DFT results

Compound, Space group, System, Method, Result, experiment
Mo2TiSiC4, "P3m1, #156", -, r2SCAN meta-GGA, lattice constant a 3.197 Å; lattice constant c 22.14 Å, -
Y2O3, "R-3c, #167", -, MACE-MPA-0+D3(BJ) (machine-learned potential), volume 14.7 Å³ per atom, Y2O3 (Ia-3): volume = 14.81 Å³/atom (diffraction)
Na2CoGaO4, C2/m, -, DFT (PBE), calculated widest gap near the Fermi level 1.239 eV; calculated gap between filled and empty levels 1.239 eV, -
orthorhombic PtSi, Pnma, "Sn substituting for Si, 6.25% Sn", vdW-DF-cx, density of states within about 0.4 eV of the Fermi level 0.249 states/eV per atom, -
AlScN2, "R3m, #160", "Si dopant on a N site (Si_N) (next to 3 Al and 1 Sc), 1 of 14 replaced", r2SCAN meta-GGA, calculated widest gap near the Fermi level 1.002 eV; calculated gap between filled and empty levels 0.904 eV, -
Sb2Se3, "Pnma, #62", "atomically thin sheet, 1-layer", DFT-LDA, electron affinity 4.55 eV, Sb2Se3 (Pnma): electron affinity = 4.15 eV
ZrHfO4(010) surface, "Pmmn, #59", t_film = 3.6 Å, DFT (PBE), electron affinity 2.48 eV, -
wurtzite InN(10-10) surface, -, t_film = 9.2 Å, DFT (PBE), electron affinity 4.54 eV, InN (P63mc): electron affinity = 5.8 eV